formula	space group	case	method	result	expt.
α-V2O5	Pmmn	-	PBE+D3(BJ)	a-axis lattice constant 3.545 angstrom; b 11.59 angstrom; unit-cell edge length c 4.405 angstrom; ρ 3.337 g/cc; average nearest-neighbor distance 1.696 angstrom; average spacing between adjacent layers 4.405 angstrom	a = 3.562 Å (12 K, X-ray powder diffraction, on the paper's own axes), density 3.36 g/cm³ (shcherbinaite, synthetic)
IrPt	C2/m	(100) slab, 13.5 Å thick layer	DFT (PBE)	average nearest-neighbor distance 2.693 angstrom; film thickness (nucleus to nucleus) 11.41 angstrom; shortest interatomic contact 2.650 angstrom	-